Calculated properties

Compound & Symmetry & Case & Method & Remark & Result & experimental value \\
\hline
Mo$_2$VSi$_6$ & C222 & - & LDA & doubtful: it includes the strain energy of another functional's geometry & E$_{form}$ -0.57 eV atom⁻¹ & - \\
BaSrCdAs$_2$ & Cmc2$_1$ & - & PET-OMAD-S+D3(BJ) (machine-learned potential) & - & lowest Γ-point phonon frequency excluding acoustic modes (imaginary reported as negative) 63.02 cm-1; mean κ$_{lat}$ (T = 300 K) 1.857 W/(m·K); lattice thermal conductivity (κ$_{xx}$ + κ$_{yy}$ + κ$_{zz}$)/3 at 300 K with one isotope per element 1.863 W/(m·K) & - \\
Sn5Ge2Si3 & R3m & - & PBEsol & - & unit-cell edge length a 4.240 Å; cell length c 53.17 Å; ρ 4.954 g/cm^3; mean nearest-neighbour distance 2.573 Å & - \\
Ta$_2$HfB$_6$ & P6/mmm & - & r2SCAN & - & E$_{form}$ -0.81 eV atom⁻¹ & - \\
Cd$_3$ZnSe$_4$ & R3m & - & optB88-vdW & - & calculated bandgap 0.45 eV & - \\
Pb3Si2 & R-3m & - & PBEsol & - & N(E) within ~0.2 eV of E$_F$ 0.165 states/eV per atom; G$_H$ 19.57 GPa; Hill-averaged Young's modulus 50.73 GPa; c$_{11}$ 71.03 GPa; c$_{12}$ 27.11 GPa; c$_{13}$ 24.63 GPa & - \\
CsHg$_4$P$_2$As & P4/mmm & - & r2SCAN & - & ρ 8.104 g/cm^3; mean nearest-neighbour distance 2.832 Å; unit-cell edge length a 4.641 Å; cell length c 10.20 Å; average Hg-site bond length (4 nearest neighbors) 2.771 Å & - \\
CdPbF$_6$ & R$\bar{3}$ & - & r2SCAN & - & lowest Γ-point phonon frequency excluding acoustic modes (imaginary reported as negative) 91.63 cm-1; direction-averaged optical dielectric constant 2.520; zero-frequency electronic refractive index (directional average) 1.587; birefringence Δn (n$_e$ − n$_o$) 0.033 & - \\
CuSiSO2 & Pmc21 & at 2 GPa & HSE06+D3(BJ) & doubtful & mean atomic volume 13.1 Å3/atom & - \\
Ir$_4$NiAu & P4/mmm & - & MACE-MPA-0 (machine-learned potential) & without LO-TO splitting & highest-frequency Γ mode without LO–TO splitting 218 cm-1 & - \\
CuAu-ordered CuAlSe2 & P-4m2 & - & SCAN+rVV10 & - & calculated E$_g$^dir 1.168 eV & CuAlSe2 (I-42d): band gap = 2.67 eV (295 K) \\
Sc$_4$Au$_4$SnGe$_3$ & P$\bar{4}$3m & - & r2SCAN & - & mean atomic volume 20.8 Å3/atom & - \\
Zn2MgSeTeS & Cm, #8 & - & PBEsol & - & elastic Debye temperature θ$_D$ 252.4 K & - \\
Pb3Sn3SeS5 & Cm & -1.5% biaxial strain in the (100) plane & MACE-MPA-0 (machine-learned potential) & - & lowest Γ-point phonon frequency excluding acoustic modes (imaginary reported as negative) 37.19 cm-1 & - \\
Al$_4$N$_3$Sb & Pm & - & PBEsol & - & calculated bandgap 0.00 eV & - \\
As$_3$PTe$_6$ & Cm & - & r2SCAN+D3(BJ) & - & E$_{form}$ 0.04 eV atom⁻¹ & - \\